Computed values

rhombohedral BiAlO<sub>3</sub>; r2SCAN0; computed minimum direct band gap: 5.30 eV; density ρ: 8.58 g cm⁻³; formation energy ΔE<sub>cp</sub> relative to the most competing phases: 62 meV per atom [observed: density 8.201 g/cm³ (perovskite, from unit-cell volume)]
Ag2CuTaTe4 (space group P-42m); r2SCAN+rVV10; modulus of rigidity (G): 14 GPa; Young modulus: 36 GPa
RbErZnSe<sub>3</sub> (space group Cmcm, No. 63); HSE06 (remark: 4f levels left out); computed band gap E<sub>g</sub>: 3.10 eV
Hf<sub>3</sub>O (space group R-3c, No. 167); r2SCAN, for the best-conducting or the mean polarisation (remark: above a zero of ε1 at 0.40 eV that is too damped to count); energy of the first plasmon for the polarisation of highest conductivity or averaged over polarisations: 10.38 eV
thorutite (thorium titanate); r2SCAN+rVV10; total magnetic moment per atom: 0.00 μB per atom
CaCu<sub>3</sub>Ga<sub>2</sub> (space group Cmmm, No. 65); r²SCAN; energy width of the hyperbolic regime: 0.00 eV; C* (CIE L*C*h): 8; L*: 81.1; a* (+ red, − green): 2; CIE 1976 colour parameter b*: 8; minimum principal-axis plasma energy ħω_p,min: 5.53 eV
NbMo<sub>5</sub> (space group Cmmm, No. 65); r²SCAN; bulk modulus: 256 GPa
ordered Hf<sub>0.5</sub>Zr<sub>0.5</sub>Ru (space group Fm-3m, No. 225); isotropic Eliashberg theory in r2SCAN; T<sub>c</sub> (iso. Eliashberg, r2SCAN): 0.0 K
ScGaO3 (space group P63/mmc); r²SCAN; bulk modulus: 204 GPa
Mg2SeS (space group P-4m2); HSE06; κ<sub>ph</sub>(300 K) along a from HSE06 Boltzmann transport calculations: 21.17 W m-1 K-1; HSE06-BTE κ<sub>l</sub> ∥ b at room temperature: 21.17 W m-1 K-1; BTE-predicted c-direction phonon thermal conductivity κ<sub>ph</sub> at room temperature in HSE06: 16.54 W m-1 K-1; phonon mean-free-path at a normalised accumulated thermal conductivity of 0.5 at room temperature (Peierls–Boltzmann equation, HSE06): 98.1 nm; isotopically pure mean κ<sub>L</sub> at room temperature (HSE06, BTE): 20.94 W m-1 K-1; relative weight of the four-phonon channel in the scattering of phonons that carry heat, from HSE06-based Boltzmann transport at room temperature: 10.5 %
NiIrSi (space group Pnma, No. 62); r²SCAN; total magnetic moment per atom: 0.00 μB per atom
bismuth arsenate (space group I4<sub>1</sub>/a, No. 88), (101)-oriented surface; r²SCAN; specific surface energy: 0.56 J/m²
Sr<sub>2</sub>PtZn<sub>3</sub> (space group Cm, No. 8); r2SCAN, for the best-conducting or the mean polarisation (remark: above a zero of ε1 at 6.91 eV that is too damped to count); energy of the first plasmon for the polarisation of highest conductivity or averaged over polarisations: 10.65 eV
Hf<sub>4</sub>NiIr (space group I422, No. 97); r²SCAN; formation energy from the elements: -0.53 eV/atom
β-tellurium trioxide; r²SCAN; average volume per atom: 11.5 Å³ per atom [observed: volume 11.35 Å³/atom (diffraction)]
SbSiSe (space group Pnna), (001) surface; r2SCAN+rVV10; specific surface energy: 0.14 J/m²
Fe<sub>5</sub>AlSi<sub>4</sub> (space group P4/mmm, No. 123), (111)-oriented surface, non-spin-polarized; r²SCAN; specific surface energy: 2.53 J/m²
Al<sub>4</sub>C<sub>2</sub>SeS (space group I-4, No. 82); r²SCAN; formation energy from the elements: -0.64 eV/atom
Y<sub>3</sub>Ga<sub>11</sub> (space group Immm, No. 71); r²SCAN; total magnetic moment per atom: 0.00 μB per atom
C4N4Te (space group P212121); r²SCAN; average volume per atom: 17.9 Å³ per atom [observed: volume 16.72 Å³/atom (173 K, diffraction)]
cubic STO; DD-RSH-CAM with spin-orbit coupling; computed band gap E<sub>g</sub>: 4.25 eV [observed: band gap 3.2 eV (powder, photoelectrochemical photocurrent spectrum)]
skippenite (Bi<sub>2</sub>TeSe<sub>2</sub>); HSE06+D3; computed band gap E<sub>g</sub>: 1.04 eV [observed: Bi2TeSe2 (alloy, R-3m): band gap 0.25 eV (ARPES at 10-80 K)]
Ni3InSn2 (space group P6/mmm); r²SCAN; modulus of rigidity (G): 59 GPa; Young modulus: 153 GPa
Zr<sub>2</sub>Pd (space group Cmcm, No. 63); r²SCAN; average volume per atom: 20.0 Å³ per atom [observed: Zr2Pd (I4/mmm): volume 19.87 Å³/atom (diffraction)]
chalcopyrite ZnSiAs2 (space group I-42d), (102) surface; r2SCAN+rVV10; specific surface energy: 0.95 J/m²
rock-salt ScSe (space group Fm-3m); r²SCAN; r2SCAN resistivity of a square wire of width 8 nm at room temperature, including any spin-orbit correction: 62.6 μΩ cm; τ<sub>Drude</sub>(300 K): 2.43 fs; phonon-limited resistivity at 77 K from the Ziman formula (r2SCAN, including any spin-orbit correction): 11.58 μΩ cm; intraband plasma energy at the r2SCAN level: 6.01 eV; relative increase in electron-phonon resistivity with temperature at room temperature in r²SCAN (spin-orbit correction included, if any): 0.345 % per K; resistivity along the most resistive direction divided by that along the least resistive (r²SCAN, any spin-orbit correction included): 1.00
MgNiP (space group Pnma, No. 62), (100)-oriented surface, non-spin-polarized; r²SCAN; workfunction: 2.89 eV
ordered Sr<sub>0.5</sub>Ca<sub>0.5</sub>Si<sub>2</sub> (space group I-4m2, No. 119), spin-orbit: if heavy; r²SCAN; logarithmic average phonon frequency ω<sub>log</sub> in r2SCAN, including any spin-orbit correction: 20.8 meV; clean-limit London penetration depth (r2SCAN, with any spin-orbit correction): 60 nm; r2SCAN superconducting coherence length in the clean limit, including any spin-orbit correction: 2012 nm; product λ⟨ω²⟩ of EPC constant and mean square phonon frequency in r2SCAN, with any SOC correction: 272 meV²
SrPd<sub>6</sub>Sn<sub>4</sub> (space group P-6m2, No. 187); PBEsol; total magnetic moment per atom: 0.00 μB per atom
HfSe<sub>2</sub>S (space group P2<sub>1</sub>/m, No. 11); r2SCAN+rVV10; formation energy from the elements: -1.27 eV/atom
MoGeSi (space group P4/nmm, No. 129); r²SCAN; r2SCAN resistivity of a square wire of width 8 nm at room temperature: 34.7 μΩ cm
BiCuP2Te6 (space group R-3), gap: HSE06, wavelength: 589, thickness: 500; r2SCAN+rVV10 with independent particles and HSE06's gap, at long wavelengths; n(0) (IPA): 3.779; Δn(ω→0) in the IPA: 0.628